Computed values

Formula, Space group, System, Theory, Remark, Result, measured
TiO2-II, Pbcn, -, "full matrix elements in PBEsol, on HSE06's bands", not converged, hole mobility μh (full matrix elements) 46 cm²/(V s), -
Mn5Ga2Si(112), I4/mmm, -, r2SCAN, -, surface energy γ 1.58 J/m2, -
MnPt2Se6, C2/m, -, r2SCAN, -, maximum local magnetic moment 3.29 Bohr magnetons; spontaneous magnetization 0.00 T; E(lowest non-FM order) − E(FM) -1 meV per magnetic atom, -
ilmenite-type LiAsO3, -, "temperature: 300, carriers: electrons, doping: 19", strained cells' stresses (r2SCAN+rVV10), -, AMSET input longitudinal modulus 189 GPa, -
chalcopyrite-type NaPN2, -, -, r2SCAN, -, "phonon thermal conductivity κph in the direction where it is highest, from the Boltzmann equation with r2SCAN at 300 K 18.50 W m-1 K-1", -
o-HfO2, Pca21, -, "at 1064 nm, r2SCAN carried to HSE06's gap by Miller's rule", -, maximum SHG coefficient d for parallel pump and harmonic polarizations at 1064 nm 5.30 pm/V; powder SHG coefficient at 1064 nm 2.95 pm/V; phase-matched figure of merit d_eff²/n³ at 1064 nm 0.54 pm²/V², -
BaPd4Ga6(20-21), P-6m2, -, r2SCAN, -, surface energy γ 0.89 J/m2, -
Cr4SnSe8, F-43m, -, r2SCAN, the magnetic order is undecided, maximum local magnetic moment 2.92 Bohr magnetons; spontaneous magnetization 0.46 T; unsigned degree of spin polarisation at EF 80 %; E(lowest non-FM order) − E(FM) 2 meV per magnetic atom, -
α-NaFeO2-type SrHfN2, R-3m, -, Boltzmann equation in r2SCAN, -, "fraction of the phonon thermal conductivity carried by interband tunneling at 300 K (r2SCAN BTE) 3.68 %; κL,max/κL,min at 300 K (r2SCAN, BTE) 1.38; minimum principal component of κph(300 K) from the BTE at the r²SCAN level 5.55 W m-1 K-1; mean fractional phonon linewidth ⟨Γ/ω⟩ at T = 300 K from r²SCAN 3.7 %; average lattice thermal conductivity at 300 K (r2SCAN) 6.97 W m-1 K-1", -
Cu3HgI3, C2/m, -, HSE06, -, calculated Eg^dir 3.07 eV, -
Y2Ge2O7, P21/m, -, HSE06, -, calculated band gap 5.62 eV, -
CaCu2Sn2, C2/m, -, r2SCAN+rVV10, -, magnetic moment per atom 0.00 μ_B/atom, -
LaCu2O4, C2/c, -, r2SCAN+U, -, B0 156 GPa, -
ordered GeSe0.5S0.5, P-1, -, "strained cells' levels (r2SCAN, without spin-orbit coupling)", -, hole deformation potential 1.7 eV, -
Nb3Mo3AlSn(12-32), R3, -, r2SCAN+rVV10, -, surface energy γ 2.76 J/m2, -
G-phase Hf6Co16Si7(100), -, -, r2SCAN, -, surface energy γ 2.54 J/m2, -
NaCl-type PaC, -, "wavelength: 555, thickness: 200", "PBEsol, from the optical spectrum", -, free-carrier plasma energy 6.21 eV, -
Co2VAl, Fm-3m, "double counting: fixed, bands: r2scan, kelvin: 1100", r2SCAN+DMFT at 1100 K with a fixed double counting, -, sensitivity of the electrical resistivity to a factor-of-ten decrease in the assumed scattering rate 40 %; paramagnetic DMFT electronic thermal conductivity at 1100 K 13.5 W m-1 K-1, -
LaB2C2, P4/mbm, -, "phonons alone in r2SCAN, at 300 K", -, "electron mean free path λ at 300 K (r2SCAN, with any SOC correction) 12.8 nm; intrinsic (phonon-limited) resistivity ρe-ph at T = 300 K (r²SCAN plus SOC correction, if any) 14.41 μΩ cm", -
YMn6Sn4Ge2, P6/mmm, -, r2SCAN, -, maximum local magnetic moment 3.49 Bohr magnetons; spontaneous magnetization 0.00 T; unsigned degree of spin polarisation at EF 0.00 %; E(lowest non-FM order) − E(FM) -18 meV per magnetic atom, "ordered moment = 2.19 μB (hexagonal, Ge on 2c, single crystal, for Mn, 1.5 K, single-crystal neutron diffraction), saturation moment per atom = 0.9846 μB (hexagonal, Ge on 2c, single crystal, 1.8 K, DC magnetization)"
Sc2AlSi, Amm2, -, r2SCAN, -, magnetic moment per atom 0.00 μ_B/atom, -
Ra3Y4O9, R32, -, HSE06, -, calculated Eg^dir 4.40 eV, -
Ho10Pb4C3, I4/mmm, -, r2SCAN, -, ΔHf -0.74 eV per atom, -
MgTaN2, R-3m, -, r2SCAN, -, minimum plasma frequency over all directions 2.86 eV; highest Drude plasma frequency along any direction 6.71 eV; a-axis plasma frequency 6.71 eV; plasma energy along the b direction 6.71 eV; plasma frequency for light polarized along c 2.86 eV; rms Fermi velocity 7.22 10⁵ m/s, -
YCuIn2, I4/mmm, gap: HSE06, "PBEsol, with independent particles", -, thickness needed to block 193 nm light to OD 3 53 nm; Re(ñ) of the film at 193 nm 0.87; 193 nm k value of the film 2.14, -
ordered GaSb0.25P0.75(110), P-43m, -, r2SCAN, -, surface energy γ 0.71 J/m2, -
In3AlO6, Ia-3, -, r2SCAN, -, ΔHf -2.15 eV per atom, -
CuV2O6, P-1, -, r2SCAN, -, E(first peak) − E(first inflection) 0.4 eV, -
NaFeSnO4, Pnma, -, r2SCAN+U, -, ΔHf -1.85 eV per atom, -
Hf5BN4, I4/m, -, r2SCAN, -, shear modulus 181 GPa; E-modulus 440 GPa, -
Sr2AlSbO6, Fm-3m, -, HSE06, -, calculated Eg^dir 4.23 eV, -
Sr12Fe8O27, P-1, -, r2SCAN+U, -, shear modulus 75 GPa; E-modulus 190 GPa, -